formula; symmetry; system; functional; remark; result; lab value
1T-palladium diselenide; -; -; BEEF-vdW; -; "density of states within about 0.2 eV of the Fermi energy 0.433 states/eV per atom; Fermi-surface average of vF 5.047 10⁵ m/s"; -
cubic Cs₂TlIrCl₆; Fm3̄m; -; HSE06; -; calculated band-gap energy 3.2 eV; -
trigonal InAl₅As₃P₃; P3m1; -; GGA-PBEsol; doubtful; "relative permittivity εr (electronic contribution, averaged over directions) 9.453; directionally averaged long-wavelength refractive index 3.075"; -
tetragonal Ta₅NbN₆; I4/mmm; -; r²SCAN; -; V/N 13 A^3/atom; -
rhombohedral AuAlTe₂; R3̄m; -; HSE06; -; calculated minimum vertical band gap 1.720 eV; -
rhombohedral NaBiHf₂O₆; R3; -; GGA-PBEsol; -; "hole eff. mass (directional harmonic avg.) 2.541 m_e; Voigt–Reuss–Hill shear modulus 69.57 GPa; Hill Young's modulus EH 175.5 GPa; C11 235.5 GPa; C12 94.96 GPa"; -
orthorhombic Cd₃STe₂; Imm2; -1% isotropic strain within the (001) plane; PET-OMAD-S+D3(BJ) (machine-learned potential); without LO-TO splitting; highest optical phonon frequency at Γ 281 1/cm; -
tetragonal InGaAl₂Sb₄; P4̄m2; at 2 GPa; PET-OMAD-S+D3(BJ) (machine-learned potential); -; "softest optical mode frequency at q = 0 (negative if unstable) 34.11 1/cm; direction-averaged lattice contribution to the thermal conductivity at 300 K 8.367 W/(m K); lattice thermal conductivity perpendicular to the c axis at 300 K 9.530 W/(m K); c-axis lattice thermal conductivity at 300 K 6.042 W/(m K); isotopically pure lattice thermal conductivity κ_pure at 300 K, averaged over x, y and z 8.434 W/(m K)"; -
TaAs; R3m; -; LDA; -; V/N 17 A^3/atom; -
TlCdAsCl6; P312; on the lattice of TlCdSbCl6; GGA-PBEsol; -; "softest optical mode frequency at q = 0 (negative if unstable) 20.37 1/cm; relative permittivity εr (electronic contribution, averaged over directions) 3.835; directionally averaged long-wavelength refractive index 1.958; birefringence Δn (ne − no) -0.115"; -
cubic Ca₃GaO; Pm3̄m; +1.6% isotropic strain within the (001) plane; TM; doubtful: the k-mesh, or the interpolation on it, may be too coarse; V/N 22 A^3/atom; -
orthorhombic HfTi₂C; Cmmm; lattice fixed to that of HfTi₂O; BEEF-vdW; -; "density of states within about 0.2 eV of the Fermi energy 0.847 states/eV per atom; Fermi-surface average of vF 2.851 10⁵ m/s"; -
orthorhombic Cd₂Hg₂ZnS₅; Imm2; -; r²SCAN; -; "softest optical mode frequency at q = 0 (negative if unstable) 17.26 1/cm; direction-averaged lattice contribution to the thermal conductivity at 300 K 1.187 W/(m K); isotopically pure lattice thermal conductivity κ_pure at 300 K, averaged over x, y and z 1.204 W/(m K)"; -
rhombohedral InAl₇As₅P₃; R3m; -; r²SCAN; without LO-TO splitting; highest optical phonon frequency at Γ 457 1/cm; -
TiMo3; P4/mmm; -; r²SCAN; -; compression modulus 231 GPa; -
orthorhombic titanium orthosilicate; Cmmm; under +1.5% shear between [010] and [001]; r²SCAN; -; "softest optical mode frequency at q = 0 (negative if unstable) 154.3 1/cm; direction-averaged lattice contribution to the thermal conductivity at 300 K 28.44 W/(m K); isotopically pure lattice thermal conductivity κ_pure at 300 K, averaged over x, y and z 28.69 W/(m K)"; -
tetragonal Ni₅Ag; P4/mmm; -; MACE-MPA-0 (machine-learned potential); -; V/N 12 A^3/atom; -
monoclinic AlB₅P₅As; Pm; ε_[010] = +1%, uniaxial; rMS-RPBEl; -; V/N 14 A^3/atom; -
rhombohedral Sr₂PtAl; R3m; -; r²SCAN+rVV10; -; "density of states within about 0.2 eV of the Fermi energy 0.771 states/eV per atom; Fermi-surface average of vF 4.458 10⁵ m/s"; -
monoclinic Mg₂Hf₂GeO₈; C2; -; HSE06; -; calculated band-gap energy 5.3 eV; -
tetragonal V₄FeCo₅Al₂; I4/mmm; -; r²SCAN; -; V/N 12 A^3/atom; -
La2MnZnN; P4/mmm; -; AM05; -; "density of states within about 0.4 eV of the Fermi energy 0.728 states/eV per atom; largest atomic spin magnetic moment 2.537 μB"; -
orthorhombic Lu₂Pd₂Si; Immm; -; PET-OMAD-S (machine-learned potential); without LO-TO splitting; highest optical phonon frequency at Γ 325 1/cm; -
cubic Be₄SeO₃; P4̄3m; -; r²SCAN; -; "calculated density 3.691 g cm⁻³; mean nearest-neighbor separation 1.787 angstrom; unit-cell edge length a 4.186 angstrom; mean separation ⟨d⟩ between selenium and its 4 closest neighbors 2.022 angstrom; mean separation ⟨d⟩ between oxygen and its 4 closest neighbors 1.754 angstrom"; -
Li4HgN2; R-3m; -; vdW-DF2; -; hole eff. mass (directional harmonic avg.) 1.243 m_e; -
Hf2TaSe4Te2; P3m1; +1% uniaxial strain along [1-100]; rVV10; -; "density of states within about 0.2 eV of the Fermi energy 0.402 states/eV per atom; strain energy 0.619 meV per atom; uniaxial tensile stress (negative in compression) 0.791 GPa"; -
Ba4H4IBr3; I4mm; -; DD-r²SCANH; -; calculated band-gap energy 5.1 eV; -
orthorhombic Sc₂PdCuAl₄; Amm2; -; GGA-PBEsol; -; "density of states within about 0.2 eV of the Fermi energy 0.314 states/eV per atom; Voigt–Reuss–Hill shear modulus 66.36 GPa; Hill Young's modulus EH 165.6 GPa; Voigt-Reuss-Hill Poisson ratio ν_VRH 0.247; aggregate compressional wave velocity VP 6.541 km/s; polycrystalline shear wave velocity 3.789 km/s"; -
HfAgInSn; Pmmm; -; OFR2; -; V/N 20 A^3/atom; -
CaWO4; P2/c; +0.8% biaxial strain in the (100) plane; r²SCAN; -; total (electronic + ionic) dielectric constant 14; unstrained CaWO4 (I41/a): static permittivity 10.7 (powder, microwave permittivity measurement)
rhombohedral Rb₂InBiCl₆; R3; -; r²SCAN; -; hole eff. mass (directional harmonic avg.) 0.348 m_e; -
Na2CdSnS4; I-4; -; r²SCAN; -; total (electronic + ionic) dielectric constant 7; -